PET-OMAD-S (machine-learned potential) predicts that Ag₅Au₂ in C2/m, No. 12 (+2% biaxial strain in the (100) plane) has a mean atomic volume of 17.0 A^3/atom.

r2SCAN gives Pb₂SnHg₂S₅ in R3m, No. 160 a mean atomic volume of 23.8 A^3/atom.

PET-MAD-S 1.6+D3(BJ) (machine-learned potential) gives Ga₃Al₃Sb₂PAs₃ in Cm, No. 8 (-3% uniaxial strain along [100]) a mean atomic volume of 23.6 A^3/atom.

PBEsol gives MnPd₆Au₂ in C2/m, No. 12 a mean atomic volume of 15.0 A^3/atom.

SevenNet-0 (machine-learned potential) gives Nb₂WTiO₈ in Cmmm, No. 65 a mean atomic volume of 12.0 A^3/atom.

rVV10 predicts that C₂₂H₂₅Br₂NO₂S₂Pb in P1̄, No. 2 has a mean atomic volume of 11.5 A^3/atom.

HSE06 gives L12 TiPd₃ (-1.2% uniaxial strain along [111]) a mean atomic volume of 14.6 A^3/atom. In experiments on unstrained TiPd3 (Pm-3m), the volume is 13.94 Å³/atom (diffraction).

r2SCAN gives Ti₄CuAl in P4/mmm, No. 123 (+1.5% biaxial strain in the (110) plane) a mean atomic volume of 16.2 A^3/atom.

HSE06 gives Nb2Co2GaBi in I-42d a mean atomic volume of 16.6 A^3/atom.

LDA gives Au₂Pt₇ in P3̄1m, No. 162 a mean atomic volume of 15.2 A^3/atom.

SevenNet-0 (machine-learned potential) predicts that Cs₂KInF₄ in Cm, No. 8 has a mean atomic volume of 26.3 A^3/atom.

SevenNet-l3i5+D3(BJ) (machine-learned potential) predicts that ordered Cd₂Sn₀.₅Si₀.₅O₄ in P2/m, No. 10 has a mean atomic volume of 12.1 A^3/atom.

optPBE-vdW gives ordered In₀.₄Ga₀.₆As₀.₆Sb₀.₄ in R3m, No. 160 (-0.75% uniaxial strain along [0001]) a mean atomic volume of 28.9 A^3/atom.

MACE-MPA-0 (machine-learned potential) predicts that stannite Cu₂CdSiTe₄ (-3% biaxial strain in the (100) plane) has a mean atomic volume of 28.4 A^3/atom.

EAM (force field) predicts that Pt₃AuPd₂Cu₆ in I4mm, No. 107 (+1.5% biaxial strain in the (100) plane) has a mean atomic volume of 13.3 A^3/atom.

LAK predicts that tetragonal TaRu has a mean atomic volume of 16.4 A^3/atom. Measurements on it find a volume of 15.37 Å³/atom (diffraction).

PBEsol predicts that MnFe₂PtNi₂ in Pmmm, No. 47 has a mean atomic volume of 12.0 A^3/atom.

HSE06 predicts that β-tungsten monoboride (+0.8% uniaxial strain along [010]) has a mean atomic volume of 10.3 A^3/atom. Measurements on unstrained WB (I41/amd) find a volume of 10.27 Å³/atom (diffraction).

r2SCAN gives PdNi in Cmcm, No. 63 (no spin) a mean atomic volume of 12.9 A^3/atom.

r2SCAN gives ordered Cd₀.₁₂₅Hg₀.₁₂₅Zn₀.₇₅Te in Cm, No. 8 (-1.5% uniaxial strain along [010]) a mean atomic volume of 30.0 A^3/atom.

HSE06 predicts that ordered Ga₀.₃₇₅Al₀.₆₂₅P₀.₁₂₅As₀.₈₇₅ in R3m, No. 160 (at 3 GPa) has a mean atomic volume of 21.7 A^3/atom.

PET-OMat-S (machine-learned potential) predicts that KCu4As3 in P4/mmm has a mean atomic volume of 19.3 A^3/atom.

SevenNet-l3i5 (machine-learned potential) predicts that CaCoGe in P4/nmm, No. 129 (at 6 GPa) has a mean atomic volume of 17.8 A^3/atom.

PBEsol predicts that cubic lanthanum cobaltate in Pm3̄m, No. 221 has a mean atomic volume of 10.8 A^3/atom. When it is measured, the volume is 11.15 Å³/atom (diffraction).

PBEsol gives NbW in Cmmm, No. 65 a mean atomic volume of 16.4 A^3/atom.

PET-OMat-S (machine-learned potential) gives Nb4W in I4/m a mean atomic volume of 17.8 A^3/atom.

r2SCAN predicts that FeNi₆Cu in P4/mmm, No. 123 has a mean atomic volume of 10.8 A^3/atom.

r2SCAN predicts that Ta₃Nb₄Co₆ in R3̄m, No. 166 (+0.75% biaxial strain in the (0001) plane) has a mean atomic volume of 14.2 A^3/atom.

HSE06 gives NbCoCu₄ in F4̄3m, No. 216 (-1.5% biaxial strain in the (001) plane) a mean atomic volume of 12.2 A^3/atom.

r2SCAN gives Zn₃Se₂Te in P31m, No. 157 a mean atomic volume of 24.6 A^3/atom.

r2SCAN predicts that LaSn₂BiO₆ in R3̄, No. 148 has a mean atomic volume of 16.7 A^3/atom.

PBEsol gives Pb₃Nb₂O₈ in R3̄m, No. 166 a mean atomic volume of 15.9 A^3/atom.